Computed values

With HSE03, we obtain for LaRuPtSi<sub>2</sub> (P4/nmm, No. 129) a V/N of 17.7 Å³/atom. Calculations on full-Heusler TiFe<sub>2</sub>Ge with HSEsol yield a V/N of 11.4 Å³/atom. Calculations on Mn<sub>4</sub>NiCu<sub>5</sub> (P3m1, No. 156) with DFT-r2SCAN (remark: not the ground state; doubtful) yield a V/N of 12.8 Å³/atom. With DFT-HSE06, we obtain for Ag<sub>2</sub>VPO<sub>6</sub> (C2/m, No. 12) a V/N of 12.6 Å³/atom. Experiment gives it a volume of 12.33 Å³/atom (diffraction). With SevenNet-l3i5 (machine-learned potential), we obtain for LaTaN<sub>2</sub>O (Fmmm, No. 69) (+3% uniaxial strain along [100]) a V/N of 13.5 Å³/atom. With WC, we obtain for CsCN (Pmmn, No. 59) a V/N of 30.5 Å³/atom. With SevenNet-0 (machine-learned potential), we obtain for UCo<sub>2</sub>Ni<sub>2</sub>In (P-4m2, No. 115) a V/N of 14.1 Å³/atom. Calculations on Cu<sub>7</sub>Pb (Fm-3m, No. 225) with DFT-HSE06 yield a V/N of 13.8 Å³/atom. Calculations on PdMnO<sub>2</sub> (R-3m, No. 166) with PET-OMat-S (machine-learned potential) yield a V/N of 12.3 Å³/atom. With PET-OMat-S (machine-learned potential), we obtain for PuSb (P4/mmm, No. 123) a V/N of 26.1 Å³/atom. When PuSb (Fm-3m) is measured, the volume is 30.15 Å³/atom (diffraction). With PET-OMAD-S (machine-learned potential), we obtain for Ti<sub>2</sub>NbCo<sub>4</sub>Ge<sub>4</sub> (Immm, No. 71) (-0.75% biaxial strain in the (010) plane) a V/N of 13.2 Å³/atom. Calculations on CuPTe₃ (P4₂/mnm) with DFT-r2SCAN yield a V/N of 27.8 Å³/atom.